hexagonal CdS in P6₃mc (with the lattice vectors of CdSe) was studied in PBE, where its min. optical phonon freq. at Γ (imag. as negative) equals 49.22 cm^-1.
TaMoS4 in Pm was studied in r2SCAN (remark: doubtful: it includes the strain energy of another functional's geometry), where its formation enthalpy equals -1.1 eV/atom.
Within optB88-vdW, TaWCrC in P-3m1 (+2.4% uniaxial strain along [0001], other dimensions held) is found to have a density of states within about 0.2 eV of the Fermi energy of 0.901 states/eV per atom, a strain-induced change in total energy of 9.584 meV atom⁻¹ and a uniaxial stress σ (positive in tension) of 9.197 GPa.
Within PBEsol0, CdI2-type HfSe₂ (ε_[112̄0] = -1%, uniaxial) is found to have a calculated band gap E_g of 1.5 eV. In the lab, unstrained HfSe2 (P-3m1) shows a band gap of 1.1 eV.
Within PET-OMat-S (machine-learned potential), tetragonal Ga₂Co₃Fe₃C in P4mm (+0.5% (001) biaxial strain) is found to have an average volume per atom of 11 Å³ per atom.
hcp Hf in P6₃/mmc was studied in TPSS, where its average volume per atom equals 22 Å³ per atom. In the lab, Hf (P63/mmc) shows a volume of 22.35 Å³/atom (diffraction).
Within PBEsol, Nb3Ag in P2/m is found to have a density of states within about 0.2 eV of the Fermi energy of 0.740 states/eV per atom and a mean Fermi speed of 4.112 10⁵ m/s.
orthorhombic Co₂MoTa in Cmmm (under +1.2% shear between [001] and [100]) was studied in PBEsol (remark: doubtful: the k-mesh, or the interpolation on it, may be too coarse), where its density of states within about 0.2 eV of the Fermi energy equals 0.933 states/eV per atom and its mean Fermi speed equals 3.947 10⁵ m/s.
cubic AlCs₃F₆ (+1% [110] uniaxial strain, lateral dimensions fixed) was studied in PBE0@PBE, where its calculated band gap E_g equals 9.5 eV.
tetragonal CuAlTi₂ in P4mm was studied in PBEsol, where its min. optical phonon freq. at Γ (imag. as negative) equals 154.9 cm^-1.
Cu2InAlS4 in I-4 (-1% biaxial strain in the (001) plane) was studied in PBE, where its average volume per atom equals 20 Å³ per atom.
monoclinic NbTaLi₂O₆ in C2 (+2% (100) biaxial strain) was studied in SevenNet-0 (machine-learned potential), where its strain-induced change in total energy equals 3.555 meV atom⁻¹ and its direction-averaged in-plane stress σ_ip (positive for tension) equals 2.219 GPa.
orthorhombic WTiSi₄ in Amm2 (ε_[001] = -3.6%, uniaxial) was studied in MACE-MPA-0 (machine-learned potential) (remark: doubtful: it relaxed to a cell whose proportions differ from the given one's by over 8%), where its strain-induced change in total energy equals 7.236 meV atom⁻¹ and its uniaxial stress σ (positive in tension) equals -4.998 GPa.
Within vdW-DF-C09, monoclinic FePS₃ in C2/m (remark: not the ground state) is found to have a formation enthalpy of -0.4 eV/atom.
Within rigid-ion Morse (force field), ilmenite-type ZnGeO₃ (under 4.5 GPa) is found to have an average volume per atom of 10 Å³ per atom.
Within PBE, tetragonal NbP in I4₁md (ε_[001] = -1.5%, uniaxial) is found to have an average volume per atom of 16 Å³ per atom.
ZrNbS3Te in P3m1 (on the lattice of ZrReS3Te) was studied in LDA, where its density of states within about 0.2 eV of the Fermi energy equals 0.777 states/eV per atom.
Within r2SCAN, tetragonal In₂O₂Te in I4/mmm is found to have a density of states within about 0.2 eV of the Fermi energy of 0.181 states/eV per atom.
tetragonal MoReO₆ in P4/mmm was studied in PBEsol, where its density of states within about 0.2 eV of the Fermi energy equals 0.159 states/eV per atom.
Within PBEsol, orthorhombic NiIrRu₂ in Pmm2 (ε_[100] = +0.5%, uniaxial) is found to have an a of 2.697 Å, a lattice parameter b of 4.190 Å, a lattice parameter c of 4.574 Å, a crystal density of 14.55 g/cm3, an average nearest-neighbor distance ⟨d_NN⟩ of 2.574 Å and a shortest Ir–X distance (X in the first shell) of 2.561 Å.
rhombohedral AlBiSc₂O₆ in R3 was studied in LDA, where its hole effective mass m_h* harmonically averaged over directions equals 5.834 m_0.
tetragonal TlZr in P4/nmm was studied in PBE, where its density of states within about 0.2 eV of the Fermi energy equals 1.190 states/eV per atom and its mean Fermi speed equals 3.073 10⁵ m/s.
Within PBE, monoclinic Nb₃AsP₂ in Cm (ordered, space group Cm, 50% unlike pairs) (remark: doubtful: it includes the strain energy of another functional's geometry) is found to have a total energy with respect to the Cm configuration with 25% unlike-atom pairs of 3.583 meV atom⁻¹.
Within MACE-MPA-0 (machine-learned potential), hexagonal Au₅Eu in P6/mmm is found to have an average volume per atom of 22 Å³ per atom. Experimentally, it has a volume of 20.53 Å³/atom (diffraction).
Within PBEsol, monoclinic TaAlSr₂O₆ in C2/m is found to have a calculated direct gap E_g,dir of 3.616 eV.
cubic TlCsCl₃ in Fm3̄m (ε_[110] = -1%, uniaxial) was studied in PBEsol, where its average volume per atom equals 34 Å³ per atom.
Within PBEsol, cubic Mo₄ZrHf in F4̄3m (under 15 GPa) is found to have a calculated band gap E_g of 0.0 eV.
Cd2HgZnSe4 in Cm was studied in PBE, where its bulk elastic modulus equals 46 GPa.
CuAl2B6 in C2/m was studied in PBEsol, where its average distance from the Cu site to its 12 nearest neighbors equals 2.382 Å.
Within PET-OMat-S (machine-learned potential), NaKH2S2 in Pccm (remark: doubtful: it relaxed to a cell whose proportions differ from the given one's by over 8%; without LO-TO splitting) is found to have a highest phonon wavenumber at q = 0 (without LO–TO splitting) of 2583 cm^-1.
Within LDA, zinc-blende ScN in F-43m is found to have an average volume per atom of 14 Å³ per atom. In the lab, ScN (Fm-3m) shows a volume of 10.94 Å³/atom (diffraction).
CdAl2HfO6 in P-3m1 was studied in HSE06@PBE, where its calculated direct gap E_g,dir equals 3.412 eV.